DFT results

Q: What does r2SCAN+rVV10 give for Sc₅Sb₃S (P6₃/mcm, #193)?
A: The enthalpy of formation is -1.31 eV/atom.

Task: estimate the r2SCAN, against HSE06's band edges result for a Si dopant on a N site in MgB₉N (R3̄m, #166).
Answer: defect donor level below the conduction band edge 1.33 eV, acceptor CTL w.r.t. VBM 2.08 eV, min(ET − EV, EC − ET) for the deepest defect level 1.04 eV, defect luminescence band maximum 1.55 eV and defect capture barrier Eb (classical) 1.15 eV

Task: estimate the DFT-r2SCAN result for Ca₂Pd₃Cu (R3̄m, #166).
Answer: magnetic moment 0.00 μ_B/atom

Q: What does DFT-r2SCAN give for the (1 0 1̄) surface of Zr₂NiP (P2₁/m, #11) (no spin)?
A: The specific surface energy is 1.70 J m-2.

Task: estimate the the study of a defect (r2SCAN+rVV10, against HSE06's band edges) result for a Te dopant on a Se site in 2H-tungsten diselenide (P6₃/mmc, #194).
Answer: E_form (mid-gap Fermi level, growth conditions favoring the defect) 0.17 eV

Task: estimate the DFT-r2SCAN result for ZrFe3 (R-3m).
Answer: magnetic moment 1.50 μ_B/atom

Q: What does DFT-r2SCAN give for TaNbN (P3m1)?
A: The enthalpy of formation is -0.92 eV/atom.

Q: What does DFT-r2SCAN give for ZnAlON (Pmc2₁, #26)?
A: The shear modulus G is 79 GPa and the tensile modulus is 206 GPa.

Q: What does RPBE give for the (1 0 0) surface of RbZn₁₁ (I4₁/amd, #141) (remark: on (100), C next to Zn, O to Rb and Zn)?
A: The RPBE activation energy for CO₂* dissociation is 1.16 eV, the RPBE activation energy for CO₂ dissociation from the gas phase is 0.912 eV, the E_ads(dissociated CO₂, adjacent fragments, RPBE) is 0.63 eV and the transition-state energy ETS for dissociative adsorption of CO₂ with the RPBE functional is 0.91 eV.

Q: What does DFT-r2SCAN give for Ag₂Au₂In (C2/c, #15)?
A: The shear modulus G is 22 GPa and the tensile modulus is 62 GPa.

Q: What does DFT-r2SCAN give for Y4BSe3 (Cmmm)?
A: The calculated VBM–CBM gap is 0.00 eV.

Task: estimate the DFT-PBEsol result for NdIr₂ (Fd3̄m, #227).
Answer: enthalpy of formation -0.67 eV/atom
Measurements on it find a formation enthalpy of -202.8 kJ/mol (powder, direct synthesis calorimetry).

Q: What does DFT-r2SCAN give for Zr₃NbO (Pm3̄m, #221)?
A: The surface energy for the energetically favored orientation and termination is 1.40 J m-2 and the work function Φ for the most stable facet and termination is 3.13 eV.

Task: estimate the DFT-r2SCAN result for the (111) surface of In2Ir2O7 (Fd-3m) (remark: on the second side of (111), with the saddle 0.22 eV below the gas).
Answer: energy barrier for dissociating gaseous H₂ on the surface (r²SCAN) 0 eV

Q: What does DFT-r2SCAN give for Tb18YOs35Si36 (C2) (remark: 4f moments left out)?
A: The magnetic moment is 0.00 μ_B/atom.

Q: What does DFT-r2SCAN give for the (1 0 0) surface of Co₂₁Ge₂B₆ (Fm3̄m, #225) (slab: large)?
A: The r2SCAN-calculated nitrogen adsorption energy ΔE_N is -1.40 eV, the r2SCAN-calculated oxygen adsorption energy ΔE_O is -1.20 eV and the difference in adsorption energies (N minus O) at the r²SCAN level is -0.201 eV.

Q: What does DFT-r2SCAN give for TaNiSi (Pnma, #62)?
A: The density is 11.19 g cm⁻³, the energy above the lowest-energy combination of other phases is -48 meV/atom, the atomisation energy per atom is 6.47 eV/atom and the electronic density of states at the Fermi level N(EF) is 0.53 per eV per atom.

Task: estimate the DFT-r2SCAN result for the (010) surface of Mg3PdAl4(HPO4)4(PO4)4·8H2O (P1).
Answer: specific surface energy 0.51 J m-2

Task: estimate the DFT-r2SCAN result for LiAlS2 (I-42d).
Answer: bulk modulus 49 GPa

Task: estimate the DFT-PBEsol result for Ta₂Cr₃Si (P6₃/mmc, #194).
Answer: average volume per atom 13.4 Å³/atom

Task: estimate the DFT-r2SCAN result for Ba₃Cr₂S₆ (R3̄c, #167).
Answer: shear modulus G 33 GPa and tensile modulus 83 GPa

Q: What does DFT-HSE06 give for In3AlO6 (Ia-3)?
A: The magnetic moment is 0.00 μ_B/atom.

Q: What does r2SCAN+rVV10 give for HgCd₃ (P6₃/mmc, #194)?
A: The magnetic moment is 0.00 μ_B/atom.

Task: estimate the DFT-r2SCAN result for the (100) surface of alpha-ThSi2-type LaSi2 (I41/amd).
Answer: specific surface energy 1.11 J m-2